First-principles data

Crystal; Space group; expt.; Theory; Remark; Result
zincblende gallium monophosphide; #216; electronic permittivity = 9.075 (single crystal); revPBE; -; electronic dielectric constant 10.6
ZrSnS3; #62; -; HSE06+D3; -; ΔE_f -1.27 eV/atom
1T-vanadium(IV) selenide; -; -; PBE+U; the same as without the splitting, since it is a metal in PBE+U; maximum Gamma-point phonon wavenumber with the LO-TO correction 283 cm⁻¹
iridium(IV) selenide; #62; a = 20.94, b = 3.74, c = 5.93 Å (diffraction, on the paper's own axes); optB86b-vdW; -; "lattice parameter a 21.127 angstrom; lattice constant b 3.780 angstrom; cell parameter along the c axis 5.986 angstrom"